Simulation summary

Sr2NiSbO6 in I4/m / r2SCAN+U (remark: without LO-TO splitting) / ω_max(Γ) 718 cm⁻¹
CuGa3As2Se2 in P-4m2 / DFT-r2SCAN (remark: without LO-TO splitting) / ω_max(Γ) 277 cm⁻¹
Rb3K3SrI8 in R-3m / r2SCAN+rVV10 (remark: without LO-TO splitting) / ω_max(Γ) 132 cm⁻¹
Th3Bi4 in I-43d / r2SCAN+rVV10 (remark: without LO-TO splitting) / ω_max(Γ) 121 cm⁻¹
CuZn2MnSe4 in I-42m / DFT-r2SCAN (remark: without LO-TO splitting) / ω_max(Γ) 237 cm⁻¹
Ta4Co2N in Fd-3m / DFT-r2SCAN (remark: without LO-TO splitting) / ω_max(Γ) 599 cm⁻¹
Bi3InSe6 in Cmc21 / r2SCAN+rVV10 (remark: without LO-TO splitting) / ω_max(Γ) 229 cm⁻¹
manganese(II) telluride in F-43m / r2SCAN+rVV10 (remark: without LO-TO splitting) / ω_max(Γ) 191 cm⁻¹; vs lab value: MnTe (F-43m): highest zone-centre phonon = 190 cm⁻¹ (film, 17 K, Raman scattering)
Sr3ZnON2 in P4/mmm / DFT-r2SCAN (remark: without LO-TO splitting) / ω_max(Γ) 680 cm⁻¹
VNICl3 in P-1 / r2SCAN+U+rVV10 (remark: without LO-TO splitting) / ω_max(Γ) 1059 cm⁻¹
Y3Ga5ZrO14 in P321 / DFT-r2SCAN (remark: has imaginary modes; without LO-TO splitting) / ω_max(Γ) 753 cm⁻¹
matlockite-type lead fluoride iodide / r2SCAN+rVV10 (remark: without LO-TO splitting) / ω_max(Γ) 271 cm⁻¹